Computed values

Formula	Space group	Case	experiment	Method	Remark	Result
monoclinic ZrO2	P21/c	(010) surface, 5.2 Å film	ZrO2 (monoclinic, P21/c): mean surface energy 3.4 J/m² (surface enthalpy, anhydrous surface, averaged over facets, calorimetry on nanoparticles)	vdW-DF-cx	-	E_surf 2.68 J/m²
SnSi5Ge6	P3m1	neutral O interstitial, 36-atom cell, from the pure elements	-	RPBE	doubtful: it includes the strain energy of another functional's geometry	formation energy E_f -1.42 eV
antifluorite K2PtCl6	Fm-3m	neutral Pt vacancy, 36-atom cell, from the pure elements	-	PBE	doubtful: it includes the strain energy of another functional's geometry	formation energy E_f 6.12 eV
wurtzite aluminum arsenide	No. 186	(11-20)-oriented surface, 4.0 Å film	bulk AlAs (F-43m): smallest direct gap 3.0 eV (298 K)	PBE	-	calculated smallest direct gap 2.088 eV
Hf5Zr	No. 187	(11-20)-oriented surface, 7.9 Å film	-	PBEsol	doubtful	DOS within ~0.2 eV of EF 0.822 states/eV per atom
Ta2W2Mo	No. 160	Ti_{Mo}, 1 in 7	-	PBEsol	-	DOS within ~0.4 eV of EF 0.587 states/eV per atom
Zr3Si3N8	No. 146	-	-	SevenNet-l3i5+D3(BJ) (machine-learned potential)	-	formation energy from the elements -1.22 eV atom⁻¹
α-germanium monoselenide	No. 62	-	smallest direct gap 1.15 eV (single crystal, room-temperature absorption)	r2SCAN	-	calculated smallest direct gap 1.110 eV